Computed values

Crystal & Symmetry & Case & experiment & Theory & Remark & Result \\
\hline
trigonal Ba$_{2}$SrSb$_{2}$ & P$\bar{3}$m1 & - & - & GGA-PBEsol & - & compression modulus 29 GPa \\
tetragonal HfTiNbGe & P4mm & - & - & WC & - & electronic density of states near the Fermi level (within about 0.2 eV) 0.758 states/eV per atom; mean Fermi velocity ⟨v$_{F}$⟩ 3.342 10⁵ m/s \\
ZnO & P42/mnm & - & ZnO (P63mc): highest zone-centre phonon 552 cm⁻¹ (the silent B1 mode, at 10 K, by inelastic neutron scattering, on a single crystal) & LDA+U & without LO-TO splitting & highest-frequency Γ mode without LO–TO splitting 618 cm⁻¹ \\
ScRhAu2 & P4/mmm & - & - & r²SCAN & - & volume per atom 16.5 Å³/atom \\
tetragonal Li$_{2}$AuCu$_{3}$ & P4/mmm & on the lattice of Pd2AuCu3 & - & DFT-LDA & - & calculated band gap E$_{g}$ 0.00 eV \\
tetragonal Rh$_{3}$Pd & I4/mmm & - & - & BEEF-vdW & - & volume per atom 14.6 Å³/atom \\
tetragonal Zn$_{5}$OSe$_{4}$ & I$\bar{4}$m2 & - & - & GGA-PBEsol & - & lowest q = 0 optical phonon frequency ν$_{opt}$ (minus sign if imaginary) 47.78 cm⁻¹ \\
orthorhombic HfMoGe & Pnma & +4.5% biaxial strain in the (100) plane, other dimensions held & - & r²SCAN & - & lowest q = 0 optical phonon frequency ν$_{opt}$ (minus sign if imaginary) 71.42 cm⁻¹ \\